Formula; Symmetry; Case; expt.; Method; Remark; Result
Mn₃CuPtNi₇; Pmmm, orthorhombic; -; -; DFT-PBEsol; without LO-TO splitting; ω_max(Γ) 291 cm⁻¹
BiWN₃; R3c, rhombohedral; -; -; DD-RSH-CAM; -; calculated E_gap 1.67 eV
ScPd₃; Pm3̄m, cubic; using the lattice parameters of CmPd3; -; HSE12s; -; density of electronic states g(E) within roughly 0.4 eV on either side of the Fermi level 0.332 states/eV per atom
ScBiO₃; C2/m, monoclinic; -; -; DFT-HSE06; -; "calculated minimum direct energy gap 4.086 eV; hole effective mass (harmonic mean over directions) 1.644 m₀"
GaTaO4; Cmmm; -; GaTaO4 (P2/c): band gap 4.61 eV (powder, diffuse reflectance); DFT-HSE06; -; calculated E_gap 3.70 eV
BaLaNO; R3m, rhombohedral; -2.4% biaxial strain parallel to (0001), zero out-of-plane strain; -; DFT-HSE06; -; average electron effective mass 0.54 m₀
La₂BiAlO₆; I4/m, tetragonal; -; -; HSE06+BSE; -; "reflectivity at 589 nm 15.90 %; index of refraction n for 589 nm light 2.326"
Mg4ZnS5; R3m; +0.75% uniaxial strain along [11-20]; -; LAK; -; calculated E_gap 3.66 eV
BaFePdP2; F222; on the lattice of BaFeNiP2; -; PBEsol+DMFT; -; "maximum dynamically screened moment of a d shell in the paramagnetic state 0.705 Bohr magnetons; instantaneous d-shell moment (maximum over sites) 1.869 Bohr magnetons; mass enhancement factor 1.501"
SrNiSe₃; P6₃mc, hexagonal; -; -; AM05; doubtful; density of electronic states g(E) within roughly 0.2 eV on either side of the Fermi level 0.782 states/eV per atom
Pb4SiC3; P-6m2; -; -; DFT-r2SCAN; -; calculated E_gap 0.00 eV
B₃AlNP₃; Amm2, orthorhombic; -; -; DFT-r2SCAN; -; calculated E_gap 0.61 eV